Calculated properties

Sn₂AlLiO₆ (R3); PBEsol; mean electron mass 0.30 m_e
NiPdCoRu (Pmmm); revPBE; density of states within about 0.2 eV of the Fermi level 1.239 states/eV per atom; spin polarisation near the Fermi level -18.32 %; largest spin moment on one atom 1.869 μB
TlCu4Se3 (P4/mmm), -3% uniaxial strain along [001], other dimensions held; PBE; density of states within about 0.2 eV of the Fermi level 0.347 states/eV per atom
Ga₂NiLi (Fm-3m); LDA; bulk modulus 118 GPa
NiPdPt₂Co₂ (C2/m), (001) biaxial strain, ε = +1%; EAM (force field); volume 13.0 Å³/atom
WSSe, isolated sheet, both in-plane lattice constants changed by +0.8%; PBEsol (remark: without LO-TO splitting); top optical phonon 415 cm-1
GaInO₃ II; r2SCAN; density 6.713 g/cm³; mean distance to the nearest neighbour 1.988 Å; lattice constant a 3.321 Å; lattice constant c 12.05 Å; mean distance from the In site to its 7 nearest neighbours 2.305 Å; vs experimental value: a = 3.31, c = 12.039 Å (database record of J. Inorg. Nucl. Chem. 30)
GeSe, isolated sheet, both in-plane lattice constants changed by +0.75%; PET-OMat-S (machine-learned potential); lowest optical phonon at the zone centre (negative if imaginary) 68.55 cm⁻¹
Cu₂BaPI (I4mm); PBE (remark: doubtful: the gap is so narrow that the bands may be inverted); mean electron mass 0.31 m_e
Lu₄O₃Se₃ (Cm); PBE; volume 19.9 Å³/atom
SnMnCu₂ (Cmcm); r2SCAN; volume 15.0 Å³/atom; vs experimental value: SnMnCu2 (Fm-3m): volume 14.72 Å³/atom (diffraction)
ZnCo (P-6m2); PBEsol (remark: without LO-TO splitting); top optical phonon 286 cm-1
K₂BiAsSnS₆ (P3); LDA; calculated band gap 1.29 eV
Hf₃ZrN₄ (C2/m), lattice parameters set to ZrTi₃N₄ values; r2SCAN; density of states within about 0.2 eV of the Fermi level 0.258 states/eV per atom
ReMoS₃Te (P3m1); PET-OMat-S (machine-learned potential) (remark: doubtful: it includes the strain energy of another functional's geometry); energy of formation -0.37 eV/atom
ZnCdS₂ (P3m1), (0001) biaxial strain, ε = +1%; PBEsol (remark: doubtful); static permittivity 9.7